Computed values

We ran LDA on Co3NiGeSi3 (Pm) and found that its DOS near EF (about ±0.4 eV) is 0.439 states/eV per atom.
We ran SevenNet-0 (machine-learned potential) on HfZrTiSiO8 (#3) and found that its V/N is 12.3 Å^3/atom.
When delafossite CuAlO2 (#166) is calculated with PBEsol, the maximum zone-centre vibrational frequency of the computational cell is 752.4 1/cm.
Experimentally, bulk LiNbO3 (R3c) has a smallest direct gap of 4.12 eV (optical absorption). When the (11-20) surface of ferroelectric LiNbO3 (R3c) (7.7 Å film) is calculated with HSE06@PBE, the calculated lowest direct bandgap is 4.587 eV.